First-principles data

According to r²SCAN, the neutral V(Ge) defect (site 3 of 5) in GeC [P3m1] (C-rich limit, 30-atom supercell) (remark: doubtful: it includes the strain energy of another functional's geometry) has a defect formation energy of 7.2 eV.
At the r²SCAN level, beta-GaN (110) (film thickness 11.2 Å) shows an electron affinity of 4.2 eV. In the lab, GaN (P63mc) shows an electron affinity of 4.1 eV (n-type).
At the MS2 level, the neutral Taᵢ defect in tantalum niobium nitride TaNbN [Cm] (relative to the pure elements, supercell of 27 atoms) (remark: doubtful: it includes the strain energy of another functional's geometry) shows a defect formation energy of 8.7 eV.
At the GGA-PBEsol level, alpha-CdSO₄ shows a volume of 12 Å³ per atom. In experiments on it, the volume is 12.12 Å³/atom (diffraction).
At the GGA-PBE level, Fe₂CoPd intermetallic [P4/mmm] shows a lowest optical phonon at the zone centre (negative if imaginary) of 113.1 cm⁻¹.
At the GGA-PBEsol level, Li₄TeSeO₈ [Amm2] shows a calculated band gap of 2.5 eV.
According to Stillinger-Weber (force field), Cd₆Te₂S₃Se [Cm] has a bulk modulus of 52 GPa.
At the r2SCAN+rVV10 level, a two-dimensional crystal of rhombohedral Sb₂Se₃ (1-layer) shows an electron affinity of 4.8 eV. In the lab, Sb2Se3 (Pnma) shows an electron affinity of 4.15 eV.
At the GGA-PBE level, the In(Zn) defect (site 3 of 3) in CdZn₅ intermetallic [P6̄m2] (1 in every 20 substituted) shows a density of states within about 0.4 eV of the Fermi level of 0.321 states/eV per atom.
According to r2SCAN+D3(BJ)-ATM, a neutral O vacancy (next to 3 Mg and 3 Zn) in Mg2ZnO3 [P-3m1] (24-atom cell) has a calculated widest gap near the Fermi level of 2.451 eV and a calculated gap between filled and empty levels of 2.451 eV.
According to r²SCAN, B4N3P [Cm] has an energy of formation of -0.7 eV per atom.
According to PET-MAD-S 1.6 (machine-learned potential), the lanthanum ruthenium boride LaRu₃B₂ [P6/mmm] has a volume of 14 Å³ per atom. When it is measured, the volume is 13.63 Å³/atom (diffraction).
According to WC, the (101) surface of ThCr2Si2-type SrCo2P2 [I4/mmm] (3.5 Å film) (remark: doubtful: it includes the strain energy of another functional's geometry) has a surface energy of 1.5 J/m².
According to PBEsol+D3(BJ), ordered Mg₀.₅Zn₀.₅Se [P3m1] has a calculated widest gap near the Fermi level of 1.433 eV and a calculated gap between filled and empty levels of 1.433 eV.
According to GGA-PBEsol, the (101̄0) face of MgAl intermetallic [R3̄m] (film thickness 8.8 Å) (remark: doubtful: it includes the strain energy of another functional's geometry) has a surface energy of 0.8 J/m².
According to GGA-PBEsol, tetragonal Zr₂Fe has a lattice constant a of 6.177 Å and a lattice constant c of 5.649 Å. Experimentally, it has a = 6.369, c = 5.591 Å (powder X-ray diffraction).
According to GGA-PBEsol, In₃NAs₂ [P3m1] has a lattice constant a of 4.028 Å and a lattice constant c of 10.09 Å.
According to GGA-PBEsol, B2 KCl (110) [Pm3̄m] (film thickness 15.9 Å) has a calculated band gap of 4.4 eV. In the lab, bulk KCl (phase not stated) shows a band gap of 8.5 eV (approximate, exciton absorption not clearly separated, optical absorption).
According to GGA-PBEsol, the Nb(Ti) defect in strontium hafnium titanium oxide Sr₂HfTiO₆ [I4/m] (1 in every 4 substituted) has a lattice constant a of 5.620 Å, a lattice constant c of 8.090 Å, a mean distance from the doped site to its 6 nearest neighbours of 1.985 Å and a change in volume per atom of 1.250 %.
At the GGA-PBE level, delta′-Ti₂N (001) [I4₁/amd] (film thickness 8.9 Å) shows a surface energy of 1.9 J/m².
At the GGA-PBEsol level, the (100) surface of β-tin-type InSb [I-4m2] (14.5 Å film) shows a work function of 4.3 eV. In the lab, InSb (F-43m) shows a work function of 4.77 eV (300 K, photoelectric emission).
According to r²SCAN, the (010) surface of WSiGe [Pmmn] (8.1 Å film) (remark: doubtful: it includes the strain energy of another functional's geometry) has a surface energy of 2.0 J/m².
At the GGA-PBEsol level, the (0001) face of Nb₂Mn intermetallic [P3̄m1] (film thickness 11.4 Å) (remark: doubtful) shows a work function of 3.0 eV.
At the vdW-DF-C09 level, the (101̄1) face of AuCu₄ intermetallic [R3̄m] (film thickness 9.2 Å) shows a work function of 4.7 eV.